Simulation summary

trigonal Se (space group P3121), -0.75% uniaxial strain along [1-100] / rVV10 (remark: doubtful: it relaxed to a cell whose proportions differ from the given one's by over 8%) / atomic volume 27 Å³/atom; vs lab value: unstrained Se (P3121): volume 27.26 Å³/atom (diffraction)
Heusler MnFe2Si, biaxial ε∥ = -1.6%, (110) plane / PBEsol / density of states within about 0.2 eV of the Fermi energy 0.967 states/eV per atom / average Fermi velocity 1.351 10⁵ m/s / spin polarization near the Fermi level 97.91 % / highest spin moment of any atom 2.357 μB / elastic strain energy 8.637 meV atom⁻¹ / average in-plane stress (tensile positive) -8.703 GPa
Fe2Pd4CuPt (space group Cmmm), 12 GPa / r²SCAN / magnetic moment 1.0 μB per atom
GeSn2S5Se (space group P3m1) / r²SCAN+D3(BJ) (remark: doubtful: two programs disagree under rVV10) / hole eff. mass (directional harmonic avg.) 0.672 mₑ
GeSi3 (space group Pmmn), biaxially strained by +3% in the (001) plane, cell otherwise fixed / r²SCAN / elastic strain energy 23.16 meV atom⁻¹ / average in-plane stress (tensile positive) 5.695 GPa
Rb2Li2SeTe (space group P4mm) / r²SCAN / theoretical E_gap 2.8 eV
Ni5Sn (space group Cmmm) / r²SCAN / formation energy from the elements 0.0 eV per atom
C49 TiSi2 (space group Cmcm) / SevenNet-0 (machine-learned potential) / atomic volume 14 Å³/atom; vs lab value: TiSi2 (Fddd): volume 14.14 Å³/atom (diffraction)
HfWNb2C4 (space group Pmmm) / PET-OMat-S (machine-learned potential) / formation energy from the elements -0.5 eV per atom
TlGaSe2 (space group Pmn21) / PBEsol / highest phonon frequency at q = 0 for the cell used in the calculation 251.7 1/cm
RbKAg2Se2 (space group P4mm) / PBEsol / conduction-band effective mass 0.11 mₑ
GeO (space group Imm2), 1 GPa / rVV10 (remark: without LO-TO splitting) / maximum zone-center phonon frequency (no LO-TO splitting) 548 1/cm